Crystal & Space group & System & Theory & Remark & Result & expt. \\
\hline
SnPtS2Se2 & C2/m & sheet, 1 layer & PBE+D3(BJ) & - & nearest-neighbor distance averaged over all atoms 2.480 Å; separation of the outermost nuclei along the surface normal 3.145 Å; cell length a 3.678 Å; lattice parameter b 6.345 Å & - \\
CoIr3C & P4/mmm & - & DFT (PBE) & - & net spin moment 0.43 Bohr magnetons per atom & - \\
Ti2MoWSi8 & C222 & - & DFT (PBE) & - & V/N 13.9 Å3/atom & - \\
Sn2GeSi5 & R3m & P substituting for Si (site 5 of 5), 1 in 20 & PET-OMat-S (machine-learned potential) & - & ΔE_sub 0.27 eV & - \\
MgGe3O4 & - & two-dimensional crystal & r2SCAN meta-GGA & - & theoretical band gap 2.62 eV & - \\
(001)-oriented W2MoSi6 surface & C222 & film thickness 19.8 Å & r2SCAN meta-GGA & - & work function φ 4.12 eV & - \\
Li2PdO2 & Immm & neutral palladium vacancy (VPd), cell size N_atoms = 45 & DFT (PBE) & doubtful: the moment doesn't fit the electron count, so bands are partly filled on this k-mesh & net spin magnetisation per cell 1.736 μB; maximum local spin moment 0.244 μB & - \\
Ru & - & (0001) film, about 13 Å thick & DFT-LDA & - & theoretical band gap 0.00 eV & - \\
(0001)-oriented ilmenite-type ZnTiO3 surface & R-3 & film thickness 18.8 Å & SevenNet-l3i5 (machine-learned potential) & - & surface formation energy 0.46 J m-2 & - \\
TiP-type ZrAs & - & - & DFT (PBEsol) & - & density of electronic states g(E) within roughly 0.4 eV on either side of the Fermi level 0.333 states/eV per atom & - \\
(0001)-oriented A-type Y2O3 surface & - & film thickness 17.4 Å & optB88-vdW & doubtful: it includes the strain energy of another functional's geometry & surface formation energy 1.02 J m-2 & Y2O3 (cubic, Ia-3): mean surface energy = 1.66 J/m² (surface enthalpy) \\
GaAlO3 & - & (100) slab, approximately 12 Å thick, indexed in the ordered unit cell, with In on the outermost Al sites & HSE06@PBE & - & theoretical band gap 3.99 eV & - \\
alpha-GeSe & - & two-dimensional crystal, 2-layer & vdW-DF-cx & - & electron affinity 3.65 eV & GeSe (Pnma): electron affinity = 4.27 eV (ionisation energy less the band gap) \\
(10-10)-oriented TiNbRu4Al2 surface & R-3m & film thickness 5.0 Å & r2SCAN meta-GGA & doubtful: it includes the strain energy of another functional's geometry & surface formation energy 2.97 J m-2 & - \\
SnSi2N4 & P21/m & - & r2SCAN meta-GGA & - & V/N 12.3 Å3/atom & - \\
SrBiSbO6 & P312 & - & DFT (PBE) & - & hole conductivity effective mass (directional harmonic mean) 3.818 m0 & - \\
(001)-oriented α-cristobalite-like CO2 surface & - & film thickness 8.5 Å & DFT-LDA & - & theoretical band gap 5.52 eV & - \\
HfTiO4 & - & (100) slab, with a thickness of about 8 Å & r2SCAN meta-GGA & - & theoretical Eg^dir 3.795 eV & - \\
MoNiSi & F-43m & - & r2SCAN meta-GGA & - & density of electronic states g(E) within roughly 0.2 eV on either side of the Fermi level 0.414 states/eV per atom; average Fermi velocity 1.683 10⁵ m/s; spin polarization near EF 38.38 %; maximum local spin moment 1.139 μB & - \\
GeTe & - & (11-20) film, about 13 Å thick & DFT (PBE) & - & valence band maximum below the vacuum level 4.78 eV & - \\
In6Ga4Al2As9N3 & P3m1 & - & PET-MAD-S 1.6 (machine-learned potential) & - & V/N 22.3 Å3/atom & - \\
Tl3Al3P3SbAs2 & P31m & neutral Tl vacancy (next to 3 P and 1 Sb), 36-atom cell, from the pure elements & DFT-LDA & doubtful: it includes the strain energy of another functional's geometry & formation energy E_f 3.06 eV & - \\
InGaS2 & R3m & - & PET-OMAD-S+D3(BJ) (machine-learned potential) & without LO-TO splitting & highest optical phonon frequency at Γ 332 1/cm & - \\
PbMg2S3O12 & P63/m & - & HSE06@PBE & - & theoretical widest gap in the density of states around EF 5.552 eV; theoretical energy gap between occupied and unoccupied states 5.552 eV & - \\
(0001)-oriented corundum-type In2O3 surface & R-3c & film thickness 4.9 Å & HSE06@PBE & - & theoretical Eg^dir 2.604 eV & bulk In2O3 (bixbyite, Ia-3): band gap = 2.9 eV \\
(10-10)-oriented Cd5MgS5Se surface & P31m & film thickness 6.2 Å & r2SCAN meta-GGA & - & surface formation energy 0.46 J m-2 & - \\
(11-20)-oriented Ca2Cl3Br surface & P-6m2 & film thickness 4.7 Å & revPBE+D3(BJ) & - & valence band maximum below the vacuum level 6.66 eV & - \\
FeCo2 & P-6m2 & (11-20) surface, 4.9 Å film & r2SCAN meta-GGA & - & work function φ 4.37 eV & - \\
InGaAsSb & Pmm2 & substitutional silicon impurity at the gallium site (SiGa), site fraction 1/8 & r2SCAN meta-GGA & - & theoretical energy gap between occupied and unoccupied states 0.000 eV & - \\
Zr3Ti3NiAl2 & Amm2 & - & DFT (PBE) & doubtful: it includes the strain energy of another functional's geometry & enthalpy of formation -0.27 eV atom⁻¹ & - \\
MoSTe & - & substitutional antimony impurity at the tellurium site (SbTe) in a sheet, with 25% antimony & LAK & doubtful & work function φ 5.76 eV & - \\
WS2 & - & two-dimensional crystal & DFT-LDA & - & cell length a 3.130 Å; nearest-neighbor distance averaged over all atoms 2.390 Å; separation of the outermost nuclei along the surface normal 3.129 Å; average distance between S and its 3 nearest neighbours 2.390 Å & - \\